Calculated properties

Calculations on V(O)^{0} (site 2 of 4) in CdO7Zn6 in Imm2 (periodic cell with 28 atoms) with r²SCAN+D3(BJ) yield a calculated widest gap near the Fermi level of 1.032 eV and a calculated gap between filled and empty levels of 1.032 eV.

Calculations on I substituting for Te (site 1 of 3) in W2Mo2S5Te3 in Pm (1 in 6) with HSE06+D3(BJ) yield a calculated widest gap near the Fermi level of 0.848 eV and a calculated gap between filled and empty levels of 0.000 eV.

Calculations on anorpiment (As2S3) in P-1 with LDA yield a calculated widest gap near the Fermi level of 1.627 eV and a calculated gap between filled and empty levels of 1.627 eV. In the lab, As2S3 (monoclinic alpha (orpiment), P21/c) shows a band gap of 2.7 eV (optical absorption).

Calculations on SrLaAgSe3 in Cmcm with r²SCAN0 yield a calculated widest gap near the Fermi level of 3.405 eV and a calculated gap between filled and empty levels of 3.405 eV.